* B2 In3 N4 P1 (space group I-4m2): evGW0@r2SCAN theoretical band gap 0.6 eV
* As1 F5 Mg1 (space group Immm): r2SCANh theoretical band gap 3.1 eV
* Cs1 Li1 Te2 Zn1 (space group I-4m2): HSE06 theoretical band gap 2.5 eV
* 1T-tantalum disulfide, uniaxial strain ε = -0.75% along [11-20]: LDA theoretical band gap 0.0 eV
* Al2 Co1 Cu4 (space group R-3m): HSE06 theoretical band gap 0.0 eV
* cotunnite HfO2 (space group Pnma), +2% uniaxial strain along [010]: WC theoretical band gap 3.6 eV [experiment: unstrained HfO2 (phase not stated): band gap = 5.6 eV]
* GeSeTe (space group Immm), at 4.5 GPa: HSE06+D3(BJ) theoretical band gap 0.0 eV
* WV3O8 (space group P2/m), +1.2% shear strain between [010] and [001]: PBEsol theoretical band gap 0.0 eV
* Hf3TaS2Te5Se (space group Pm), -1.5% biaxial strain in the (010) plane: HSE06+D3(BJ) theoretical band gap 0.0 eV
* beta-beryllium oxide, uniaxial strain ε = -2% along [100]: r2SCANh theoretical band gap 9.1 eV [experiment: unstrained BeO (wurtzite, P63mc): band gap = 10.6 eV]
* lanthanum fluoride (space group P63/mmc), uniaxial strain ε = -2% along [0001]: HSE06 theoretical band gap 9.6 eV [experiment: unstrained LaF3 (P-3c1): optical gap = 10.1 eV (295 K, synchrotron VUV absorption edge)]
* Ba2 Mn1 O8 P2 (space group C2/m): HISS theoretical band gap 4.5 eV